Simulation summary

With HSE06 hybrid DFT, we obtain for Ag3Rh (P63/mmc, No. 194) a density of states within about 0.2 eV of the Fermi level of 0.344 states/eV per atom. Calculations on IrRh3 (I4/mmm) with r2SCAN meta-GGA yield a density of states within about 0.2 eV of the Fermi level of 1.131 states/eV per atom, a mean Fermi velocity of 5.189 10⁵ m/s, a Drude plasma energy (mean over directions) of 8.821 eV, a Drude plasma energy (in the basal plane) of 9.000 eV, a Drude plasma energy (along c) of 8.451 eV and a resistivity times mean free path, ρλ (mean over directions) of 4.114 10⁻¹⁶ Ω m². With r2SCAN meta-GGA, we obtain for CaNNi2Si2 (I4/mmm, No. 139) a density of states within about 0.2 eV of the Fermi level of 0.302 states/eV per atom. With DFT-LDA, we obtain for AsNiTe (Pmn21, No. 31) a density of states within about 0.2 eV of the Fermi level of 0.498 states/eV per atom, a shear modulus (Hill average) of 47.71 GPa, a Young's modulus (Hill average) of 125.5 GPa, a Poisson's ratio (Hill average) of 0.315, a longitudinal speed of sound in a polycrystal of 4.767 km/s and a transverse speed of sound in a polycrystal of 2.476 km/s. Calculations on AlCoSi (P21/m, No. 11) with LAK yield a density of states within about 0.2 eV of the Fermi level of 0.443 states/eV per atom. With DFT (PBEsol), we obtain for L10 CoPt (P4/mmm, No. 123) (uniaxial ε_[110] = +2.4%, ε⊥ = 0) a density of states within about 0.2 eV of the Fermi level of 1.160 states/eV per atom, a mean Fermi velocity of 3.741 10⁵ m/s, a spin polarisation near the Fermi level of -63.97 %, a largest spin moment on one atom of 1.907 μB, an energy relative to the unstrained cell of 8.489 meV/atom and a uniaxial stress, positive in tension of 8.350 GPa. In experiments on CoPt (P4/mmm), the ordered moment is 1.7 μB (for Co, on a powder). With DFT (PBEsol), we obtain for NiPt (R-3m, No. 166) a density of states within about 0.2 eV of the Fermi level of 1.461 states/eV per atom, a mean Fermi velocity of 3.385 10⁵ m/s, a spin polarisation near the Fermi level of -64.65 % and a largest spin moment on one atom of 0.794 μB. In the lab, Ni0.5Pt0.5 (alloy, Fm-3m) shows an ordered moment of 0.28 μB (for Ni, magnetic diffuse neutron scattering). Calculations on HfTaWMo (Pmmm) with rSCAN yield a density of states within about 0.2 eV of the Fermi level of 1.176 states/eV per atom and a mean Fermi velocity of 5.227 10⁵ m/s. Calculations on As5Ti4 (I4/m, No. 87) with r2SCAN meta-GGA yield a density of states within about 0.2 eV of the Fermi level of 0.385 states/eV per atom. With HSEsol, we obtain for Al3Cu3NbTa (P4mm, No. 99) (+3% biaxial strain in (001), no Poisson relaxation) a density of states within about 0.2 eV of the Fermi level of 0.360 states/eV per atom, an energy relative to the unstrained cell of 25.86 meV/atom and a mean in-plane stress, positive in tension of 8.870 GPa. Calculations on Au2MgSc (Fm-3m, No. 225) with DFT-LDA yield a density of states within about 0.2 eV of the Fermi level of 0.491 states/eV per atom and a mean Fermi velocity of 7.395 10⁵ m/s. With r2SCAN meta-GGA, we obtain for ordered ScTe0.5S0.5 (R-3m, No. 166) a density of states within about 0.2 eV of the Fermi level of 0.446 states/eV per atom, a mean Fermi velocity of 2.851 10⁵ m/s, a Drude plasma energy (mean over directions) of 2.221 eV, a Drude plasma energy (in the basal plane) of 2.608 eV, a resistivity times mean free path, ρλ (mean over directions) of 34.77 10⁻¹⁶ Ω m² and a resistivity times mean free path, ρλ (in the basal plane) of 25.91 10⁻¹⁶ Ω m².